NaBa₃SbO₆ [R3̄c, No. 167] / DFT-LDA / ρ_calc 6.135 g cm⁻³ / mean nearest-neighbour (NN) spacing 2.223 angstrom / a-axis lattice constant 10.16 angstrom / length of lattice vector c 11.85 angstrom / mean interatomic distance between antimony and its 6 nearest neighbouring atoms 2.019 angstrom
MgInGaO₄ [Imma, No. 74] / DFT (PBE) / ρ_calc 5.380 g cm⁻³ / mean nearest-neighbour (NN) spacing 2.044 angstrom / a-axis lattice constant 6.134 angstrom / cell length b 6.268 angstrom / length of lattice vector c 8.762 angstrom / mean interatomic distance between gallium and its 6 nearest neighbouring atoms 2.061 angstrom
InAl₃Ga₂N₆ [Pm, No. 6] / DFT (PBE) / ρ_calc 4.904 g cm⁻³ / mean nearest-neighbour (NN) spacing 1.934 angstrom / a-axis lattice constant 5.581 angstrom / cell length b 3.220 angstrom / length of lattice vector c 7.900 angstrom / conventional unit cell angle β 90.12 degrees
TiNbCN [I4̄m2, No. 119] / DFT-LDA / ρ_calc 6.877 g cm⁻³ / mean nearest-neighbour (NN) spacing 2.128 angstrom / a-axis lattice constant 4.317 angstrom / length of lattice vector c 8.645 angstrom / mean interatomic distance between nitrogen and its 6 nearest neighbouring atoms 2.174 angstrom / mean interatomic distance between carbon and its 6 nearest neighbouring atoms 2.145 angstrom
SbI₃Cl₃F₅ [P1, No. 1] / PBE+D3(BJ) / ρ_calc 3.622 g cm⁻³ / mean nearest-neighbour (NN) spacing 2.135 angstrom / average Cl nearest-neighbor distance 2.353 angstrom / average F nearest-neighbor distance 1.970 angstrom
Ni₄AgCuSnSb [I4̄m2, No. 119] / DFT (PBEsol) / ρ_calc 9.926 g cm⁻³ / mean nearest-neighbour (NN) spacing 2.558 angstrom / a-axis lattice constant 5.963 angstrom / length of lattice vector c 12.17 angstrom / mean interatomic distance between tin and its 8 nearest neighbouring atoms 2.647 angstrom / mean interatomic distance between antimony and its 8 nearest neighbouring atoms 2.557 angstrom
Ag₆GaSn [P6̄m2, No. 187] / r2SCAN meta-GGA / ρ_calc 9.678 g cm⁻³ / mean nearest-neighbour (NN) spacing 2.908 angstrom / a-axis lattice constant 5.915 angstrom / length of lattice vector c 4.732 angstrom / mean interatomic distance between silver and its 12 nearest neighbouring atoms 2.937 angstrom
LN-type zinc tin trioxide / DFT (PBEsol) / ρ_calc 6.811 g cm⁻³ / mean nearest-neighbour (NN) spacing 2.009 angstrom / a-axis lattice constant 5.287 angstrom / length of lattice vector c 14.03 angstrom / mean interatomic distance between tin and its 3 nearest neighbouring atoms 2.052 angstrom [observed: a = 5.262, c = 14.003 Å (powder)]
CsKAg₂O₂ [Immm, No. 71] / DFT (PBEsol) / ρ_calc 4.797 g cm⁻³ / mean nearest-neighbour (NN) spacing 2.286 angstrom / a-axis lattice constant 5.919 angstrom / cell length b 9.701 angstrom / length of lattice vector c 10.12 angstrom / mean interatomic distance between cesium and its 4 nearest neighbouring atoms 2.941 angstrom
TiZrO4 [P21] / DFT (PBE) / ρ_calc 5.145 g cm⁻³ / mean nearest-neighbour (NN) spacing 1.993 angstrom / a-axis lattice constant 5.022 angstrom / cell length b 5.083 angstrom / length of lattice vector c 5.207 angstrom / conventional unit cell angle β 99.45 degrees [observed: TiZrO4 (orthorhombic, Pbcn): density = 5.06 g/cm³]
HfZrTiSiO₈ [I4̄m2, No. 119] / DFT (PBE) / ρ_calc 5.573 g cm⁻³ / mean nearest-neighbour (NN) spacing 1.795 angstrom / a-axis lattice constant 6.739 angstrom / length of lattice vector c 6.214 angstrom / mean interatomic distance between hafnium and its 4 nearest neighbouring atoms 2.179 angstrom / mean interatomic distance between zirconium and its 4 nearest neighbouring atoms 2.100 angstrom
SrLa₂In [Fm3̄m, No. 225] / DFT (PBE) / ρ_calc 5.693 g cm⁻³ / mean nearest-neighbour (NN) spacing 3.570 angstrom / a-axis lattice constant 8.244 angstrom / mean interatomic distance between strontium and its 8 nearest neighbouring atoms 3.570 angstrom / mean interatomic distance between lanthanum and its 8 nearest neighbouring atoms 3.570 angstrom
Ta6AuSb [Pm-3] / DFT (PBE) / ρ_calc 15.90 g cm⁻³ / mean nearest-neighbour (NN) spacing 2.711 angstrom / a-axis lattice constant 5.274 angstrom / mean interatomic distance between antimony and its 12 nearest neighbouring atoms 2.949 angstrom / mean interatomic distance between gold and its 12 nearest neighbouring atoms 2.947 angstrom
Ru₂TeSe₃ [P2₁, No. 4] / DFT (PBEsol) / ρ_calc 8.533 g cm⁻³ / mean nearest-neighbour (NN) spacing 2.489 angstrom / a-axis lattice constant 6.041 angstrom / cell length b 6.042 angstrom / length of lattice vector c 6.044 angstrom / conventional unit cell angle β 91.34 degrees
Mg2Zn2SnSiO8 [Imm2] / DFT (PBE) / ρ_calc 4.936 g cm⁻³ / mean nearest-neighbour (NN) spacing 1.893 angstrom / a-axis lattice constant 5.960 angstrom / cell length b 6.036 angstrom / length of lattice vector c 8.493 angstrom / mean interatomic distance between silicon and its 4 nearest neighbouring atoms 1.701 angstrom
In₅SbPAs₃ [P1, No. 1] / DFT (PBEsol) / ρ_calc 5.477 g cm⁻³ / mean nearest-neighbour (NN) spacing 2.615 angstrom / mean interatomic distance between phosphorus and its 4 nearest neighbouring atoms 2.564 angstrom / mean interatomic distance between antimony and its 4 nearest neighbouring atoms 2.797 angstrom
PbCdHgSn₂S₅ [I4mm, No. 107] / DFT (PBE) (remark: doubtful: the cells may differ in a second way, such as a distortion that only some of them made, so their differences needn't come from the stated change) / ρ_calc 6.314 g cm⁻³ / mean nearest-neighbour (NN) spacing 2.729 angstrom / a-axis lattice constant 4.072 angstrom / length of lattice vector c 29.12 angstrom / mean interatomic distance between cadmium and its 6 nearest neighbouring atoms 2.812 angstrom / mean interatomic distance between mercury and its 6 nearest neighbouring atoms 2.891 angstrom
In₂GaB₂AlAs₆ [Cm, No. 8] / DFT (PBEsol) / ρ_calc 5.275 g cm⁻³ / mean nearest-neighbour (NN) spacing 2.242 angstrom / a-axis lattice constant 12.94 angstrom / cell length b 3.835 angstrom / length of lattice vector c 11.24 angstrom / conventional unit cell angle β 115.8 degrees
BaSrCu4O4 [I-4m2] / r2SCAN meta-GGA / ρ_calc 5.771 g cm⁻³ / mean nearest-neighbour (NN) spacing 1.976 angstrom / a-axis lattice constant 5.610 angstrom / length of lattice vector c 9.932 angstrom / mean interatomic distance between strontium and its 6 nearest neighbouring atoms 2.690 angstrom / mean interatomic distance between barium and its 6 nearest neighbouring atoms 2.742 angstrom
ZnCd₃Te₄ [Pm3̄m, No. 221] / r2SCAN meta-GGA / ρ_calc 6.979 g cm⁻³ / mean nearest-neighbour (NN) spacing 3.006 angstrom / a-axis lattice constant 6.011 angstrom / mean interatomic distance between cadmium and its 6 nearest neighbouring atoms 3.006 angstrom / mean interatomic distance between zinc and its 6 nearest neighbouring atoms 3.006 angstrom
Ag₄Zn₂Si₂S₅O₃ [P1, No. 1] / r2SCAN meta-GGA / ρ_calc 4.828 g cm⁻³ / mean nearest-neighbour (NN) spacing 2.018 angstrom / a-axis lattice constant 6.031 angstrom / cell length b 6.168 angstrom / length of lattice vector c 7.673 angstrom / average O nearest-neighbor distance 1.620 angstrom
Sc₃Cu₂AuSi₃ [Amm2, No. 38] / DFT (PBEsol) / ρ_calc 6.409 g cm⁻³ / mean nearest-neighbour (NN) spacing 2.535 angstrom / a-axis lattice constant 3.929 angstrom / cell length b 11.03 angstrom / length of lattice vector c 6.495 angstrom / mean interatomic distance between copper and its 12 nearest neighbouring atoms 2.789 angstrom
Cr₂Ti₂HfZrN₆ [C2, No. 5] / DFT (PBE) / ρ_calc 7.471 g cm⁻³ / mean nearest-neighbour (NN) spacing 2.111 angstrom / a-axis lattice constant 5.352 angstrom / cell length b 9.133 angstrom / length of lattice vector c 5.352 angstrom / conventional unit cell angle β 109.9 degrees
YInSc₈Ga₂N₁₂ [C2/m, No. 12] / r2SCAN meta-GGA / ρ_calc 5.234 g cm⁻³ / mean nearest-neighbour (NN) spacing 2.211 angstrom / a-axis lattice constant 9.031 angstrom / cell length b 9.026 angstrom / length of lattice vector c 7.145 angstrom / conventional unit cell angle β 108.4 degrees
PbZr₃O₈ [Cmmm, No. 65] / DFT (PBEsol) / ρ_calc 6.432 g cm⁻³ / mean nearest-neighbour (NN) spacing 2.103 angstrom / a-axis lattice constant 6.892 angstrom / cell length b 6.945 angstrom / length of lattice vector c 6.567 angstrom / mean interatomic distance between zirconium and its 6 nearest neighbouring atoms 2.101 angstrom
BiSb3 [Fm-3m] / DFT (PBEsol) / ρ_calc 8.792 g cm⁻³ / mean nearest-neighbour (NN) spacing 3.278 angstrom / a-axis lattice constant 7.570 angstrom / mean interatomic distance between antimony and its 8 nearest neighbouring atoms 3.278 angstrom / mean interatomic distance between bismuth and its 8 nearest neighbouring atoms 3.278 angstrom
Li₈Se₃S [Pm3̄m, No. 221] / DFT (PBE) / ρ_calc 2.584 g cm⁻³ / mean nearest-neighbour (NN) spacing 2.537 angstrom / a-axis lattice constant 5.930 angstrom / mean interatomic distance between sulfur and its 8 nearest neighbouring atoms 2.521 angstrom / mean interatomic distance between selenium and its 8 nearest neighbouring atoms 2.584 angstrom
Mg₄ZnCd₂O₇ [Cm, No. 8] / r2SCAN meta-GGA / ρ_calc 5.602 g cm⁻³ / mean nearest-neighbour (NN) spacing 2.093 angstrom / a-axis lattice constant 9.887 angstrom / cell length b 4.397 angstrom / length of lattice vector c 6.872 angstrom / conventional unit cell angle β 97.73 degrees
Nb3Co8Al [C2/m] / DFT (PBE) / ρ_calc 8.745 g cm⁻³ / mean nearest-neighbour (NN) spacing 2.481 angstrom / a-axis lattice constant 8.817 angstrom / cell length b 5.333 angstrom / length of lattice vector c 6.801 angstrom / conventional unit cell angle β 112.7 degrees
ScGa3O6 [R3] / DFT (PBEsol) / ρ_calc 5.540 g cm⁻³ / mean nearest-neighbour (NN) spacing 1.964 angstrom / a-axis lattice constant 5.135 angstrom / length of lattice vector c 13.79 angstrom / mean interatomic distance between scandium and its 6 nearest neighbouring atoms 2.145 angstrom / mean interatomic distance between gallium and its 6 nearest neighbouring atoms 2.011 angstrom
KNa₃Au₈ [P3m1, No. 156] / DFT (PBE) / ρ_calc 10.76 g cm⁻³ / mean nearest-neighbour (NN) spacing 2.967 angstrom / a-axis lattice constant 5.638 angstrom / length of lattice vector c 9.439 angstrom / mean interatomic distance between potassium and its 16 nearest neighbouring atoms 3.398 angstrom / mean interatomic distance between sodium and its 16 nearest neighbouring atoms 3.359 angstrom
CaWO4 [I41/a] / DFT (PBE) / ρ_calc 5.875 g cm⁻³ / mean nearest-neighbour (NN) spacing 1.919 angstrom / a-axis lattice constant 5.315 angstrom / length of lattice vector c 11.52 angstrom / mean interatomic distance between tungsten and its 4 nearest neighbouring atoms 1.809 angstrom [observed: density = 6.12 g/cm³ (tetragonal, 293 K, X-ray density), a = 5.249, c = 11.374 Å (scheelite)]